When Al4Ni15Co25SrLiB12 in R3m is calculated with DFT-r2SCAN, the density is 7.74 g/cm³, the energy above competing phases is 54 meV/atom, the cohesive energy is 5.04 eV/atom and the states at Fermi level is 0.64 per eV per atom.
When Al9Co2La in I4_1/amd is calculated with DFT-r2SCAN, the energy of the cheapest swap of two unlike atoms is 0.87 eV.
When BeCu2GeSe4 in I-4 is calculated with r2SCAN+rVV10, the shear modulus is 37 GPa and the Young's modulus is 94 GPa.
We ran HSE06, as a correction to r2SCAN+rVV10 on the VTe4(110) surface in P4/mcc and found that its ionisation energy by HSE06 is 4.57 eV and its electron affinity by HSE06 is 4.34 eV.
When GaHf3C2 in P6_3/mmc is calculated with DFT-r2SCAN, the shear modulus is 130 GPa and the Young's modulus is 311 GPa.
We ran DFT-r2SCAN on Nb3K2O6 in P6_3/mcm and found that its volume is 13.7 Å³ per atom.
We ran r2SCAN+rVV10 on tapiolite Ta2FeO6 and found that its magnetic moment is 0.00 μB per atom.
When Fe3MnN4 in P-43m is calculated with DFT-r2SCAN, the shear modulus is 54 GPa and the Young's modulus is 146 GPa.
We ran DFT-r2SCAN on the Hf11N15(001) surface in C2/m and found that its surface energy is 1.20 J/m².
When Cu3MgCdIn3Si4S16 in Pc is calculated with DFT-HSE06, the calculated band gap is 2.74 eV.
We ran DFT-r2SCAN on TiVGaC in Pnma and found that its shear modulus is 119 GPa and its Young's modulus is 289 GPa.
We ran DFT-r2SCAN on Ni7Co12Li2 in P2/m and found that its formation energy is 0.02 eV per atom.
We ran DFT-PBEsol on Nb2FeO3 in P4/mmm and found that its density is 6.96 g/cm³, its energy above competing phases is 279 meV/atom and its states at Fermi level is 0.36 per eV per atom.
We ran DFT-HSE06 on MgPH in P4_2/mbc and found that its volume is 17.5 Å³ per atom.
We ran DFT-r2SCAN on alpha-quartz GeO2 in P3_121 and found that its bulk modulus is 41 GPa. As measured, it has a bulk modulus of 39.1 GPa (quartz structure, isothermal, neutron diffraction compression).
We ran r2SCAN+U on Cu2Ni2TeO6 in C2/m and found that its shear modulus is 37 GPa and its Young's modulus is 101 GPa.
We ran r2SCAN+rVV10 on a neutral vacant Ag site (Va(Ag)) in In3AgSe5 in P1 and found that its change of the net moment by a vacancy is 0.00 μB.
We ran r2SCAN+rVV10 on the (10-14) surface of NaSbTe2 in R-3m and found that its ionization energy is 4.71 eV.
We ran DFT-r2SCAN on rock-salt VC in Fm-3m (nonmagnetic calculation) and found that its volume is 8.9 Å³ per atom. As measured, VC (Fm-3m) has a volume of 9.14 Å³/atom (diffraction).
We ran DFT-r2SCAN on CsMgSb in P4/nmm (elements: metals) and found that its energy of the cheapest swap of two unlike atoms is 4.11 eV.
When Ti7HfN8 in Fm-3m is calculated with revTPSS, the density is 6.65 g/cm³ and the states at Fermi level is 0.42 per eV per atom.
When U6ZnSr5Ba12O36 in P-1 (nonmagnetic calculation) is calculated with DFT-HSE06, the calculated band gap is 4.12 eV.
We ran DFT-r2SCAN on Cs18O5Te3 in P2_1/m and found that its formation energy is -1.09 eV per atom.
We ran r2SCAN+rVV10 on GaLiTe2 in R32 and found that its density is 3.68 g/cm³, its energy above competing phases is 171 meV/atom and its cohesive energy is 2.96 eV/atom.